When Ba3IrMn2O9 (R3m, #160) (-4.5% equibiaxial strain in (0001)) is calculated with DFT (PBEsol), the average volume per atom is 12.2 Å3/atom. We ran DFT (PBEsol) on Sr2InTaO6 (C2/m, #12) and found that its average volume per atom is 13.4 Å3/atom. Experimentally, it has a volume of 13.61 Å³/atom (diffraction). We ran DFT (r2SCAN) on TiMo (Cmmm, #65) and found that its average volume per atom is 15.9 Å3/atom. When MgSnO2 (P3m1, #156) is calculated with DFT (PBEsol), the average volume per atom is 15.7 Å3/atom. We ran PET-OMat-S (machine-learned potential) on LaRhAs (I41md, #109) (uniaxial strain ∥ [110]: -1.5%) and found that its average volume per atom is 22.2 Å3/atom. Experimentally, unstrained LaRhAs (I41md) has a volume of 21.84 Å³/atom (diffraction). When PdMn (Pm-3m) (at 10 GPa) is calculated with DFT (PBEsol), the average volume per atom is 13.7 Å3/atom. In the lab, PdMn (Pm-3m) at ambient pressure shows a volume of 15.63 Å³/atom (diffraction). When Cs2AgSbCl6 double perovskite (-1.5% equibiaxial strain in (001)) is calculated with DFT (PBE), the average volume per atom is 31.5 Å3/atom. Experimentally, unstrained Cs2AgSbCl6 (Fm-3m) has a volume of 30.32 Å³/atom (213 K, diffraction). When C54 TiSi2 (Fddd) is calculated with DFT (PBEsol), the average volume per atom is 13.8 Å3/atom. As measured, it has a volume of 14.14 Å³/atom (diffraction). We ran GFN1-xTB (tight binding) on HfTiZr2S8 (C222, #21) (-1.5% equibiaxial strain in (100)) and found that its average volume per atom is 22.8 Å3/atom. When LiMo3O4 (Cmmm, #65) (at 20 gigapascals) is calculated with DFT (r2SCAN), the average volume per atom is 8.9 Å3/atom. When ZrTi2N3 (Immm, #71) (+1% equibiaxial strain in (001)) is calculated with DFT (PBEsol), the average volume per atom is 10.4 Å3/atom. We ran DFT (PBEsol) on ScInO3 (R3c) (-0.75% biaxial strain in the (10-10) plane) and found that its average volume per atom is 12.1 Å3/atom.